First-principles data

## orthorhombic Cu<sub>2</sub>GeMg<sub>2</sub>O<sub>8</sub>Si [Imm2], under biaxial strain of +1.2% in the (100) plane
DFT (PBEsol) results
cell parameter a: 5.681 Å
unit-cell parameter b: 6.004 Å
length of lattice vector c: 8.154 Å
density ρ: 4.829 g/cm3
mean NN distance: 1.815 Å
d<sub>min</sub>(Si–first shell): 1.673 Å

## AuInO2 [R-3m]
PBEsol+D3(BJ) results
theoretical E<sub>gap</sub>: 0.00 eV

## orthorhombic ordered Mg<sub>0.25</sub>Zn<sub>0.75</sub>O [Pmc2<sub>1</sub>], ordered Pmc21 structure with 33% unlike-atom pairs
DFT (PBE) results
theoretical E<sub>gap</sub>: 1.19 eV
measured: Mg0.25Zn0.75O (alloy, wurtzite, P63mc): band gap = 3.8 eV (film, 300 K, optical absorption)

## monoclinic titanium orthosilicate [P2]
MACE-MPA-0 (machine-learned potential) results
arithmetic mean of the Voigt and Reuss shear moduli: 20.27 GPa
VRH Young's modulus: 45.55 GPa

## tetragonal IrNi<sub>3</sub>Si<sub>8</sub> [P4/mmm]
DFT (PBE) results
density of states N(E) averaged over approximately E<sub>F</sub> ± 0.4 eV: 0.219 states/eV per atom

## HfPtS2Te2, sheet, +3% uniaxial strain in its plane, at right angles to a shortest lattice vector
DFT (PBEsol) results
cell parameter a: 3.729 Å
unit-cell parameter b: 6.306 Å
mean NN distance: 2.522 Å
distance between the outermost atomic planes: 3.220 Å
first-shell Te bond distance (max.): 2.876 Å
in-plane transverse strain: -0.142 %

## monoclinic ordered Si<sub>1.5</sub>Ge<sub>1.5</sub>N<sub>4</sub> [Pm], under biaxial strain of +2.25% in the (010) plane
DFT (PBE) results
theoretical minimum vertical band gap: 2.711 eV

## orthorhombic Co<sub>2</sub>Fe<sub>2</sub>Ni<sub>3</sub>Pd [Pmm2], shear strain of +4.5% between the [100] and [010] directions
DFT-LDA results
magnetization M: 1.38 μB per atom

## orthorhombic ordered Ta<sub>1.5</sub>Nb<sub>0.5</sub>O<sub>5</sub> [Pmm2]
r2SCAN meta-GGA results
hole effective mass (harmonic mean over directions): 1.823 m_e

## hcp zinc [P6<sub>3</sub>/mmc], under 6 GPa pressure
DFT (PBEsol) results
theoretical E<sub>gap</sub>: 0.00 eV
measured: Zn (P63/mmc) at ambient pressure: band gap = 0 eV (a metal, no gap)

## rhombohedral CoOPtSe [R3m]
DFT (PBE) results
formation enthalpy: -0.28 eV/atom

## 2H-gold
DFT (PBEsol) results
incompressibility: 174 GPa
measured: Au (Fm-3m): bulk modulus = 171 GPa (isothermal)

## trigonal Al<sub>2</sub>NP [P3m1]
DFT (PBEsol) results
remark: without LO-TO splitting
highest-frequency Γ mode without LO–TO splitting: 644 1/cm

## trigonal S<sub>2</sub>Se<sub>4</sub>Sn<sub>3</sub> [P-3m1], ordered P-3m1 structure with 33% unlike-atom pairs
DFT-LDA results
remark: doubtful: it includes the strain energy of another functional's geometry
energy per atom referenced to the P3m1 atomic arrangement: 0.376 meV per atom

## orthorhombic CGe<sub>3</sub>PbSi<sub>3</sub> [Pmm2], under biaxial strain of +2% in the (100) plane
DFT (PBEsol) results
first-shell C bond distance (max.): 2.039 Å
(100) out-of-plane strain: -1.185 %

## cubic AlCo<sub>3</sub> [Pm-3m]
DFT (PBE) results
density ρ: 7.417 g/cm3
mean NN distance: 2.527 Å
cell parameter a: 3.573 Å
average of the 12 shortest interatomic distances from the Al site: 2.527 Å

## tetragonal CaO<sub>6</sub>PbTi<sub>2</sub> [I-42m]
DFT (PBE) results
remark: doubtful
hole effective mass (harmonic mean over directions): 1.194 m_e

## monoclinic Cr<sub>2</sub>FeS<sub>2</sub>Se<sub>2</sub> [C2/m]
MACE-MPA-0 (machine-learned potential) results
formation enthalpy: -0.46 eV/atom

## monoclinic Si<sub>6</sub>TaWZr [P2]
RPBE results
density of states N(E) averaged over approximately E<sub>F</sub> ± 0.2 eV: 0.305 states/eV per atom

## trigonal CoIrRu [P3m1]
vdW-DF-C09 results
magnetization M: 0.00 μB per atom

## orthorhombic Ge<sub>2</sub>NiPd [Pmn2<sub>1</sub>]
DFT (PBE) results
cell parameter a: 3.567 Å
unit-cell parameter b: 5.618 Å
length of lattice vector c: 6.085 Å
density ρ: 8.454 g/cm3
mean NN distance: 2.438 Å
d<sub>min</sub>(Ni–first shell): 2.448 Å

## tetragonal ordered ZnS<sub>0.5</sub>Se<sub>0.5</sub> [P-4m2], under biaxial strain of +3% in the (100) plane
PBE0@PBE results
theoretical minimum vertical band gap: 3.070 eV

## orthorhombic InN<sub>5</sub>Sc<sub>3</sub>Y [Cmmm]
DFT (PBEsol) results
formation enthalpy: -1.53 eV/atom

## TiMoS4 [P-6m2], -4.5% biaxial strain in the (0001) plane
PBE+D3(BJ) results
(0001) out-of-plane strain: 1.563 %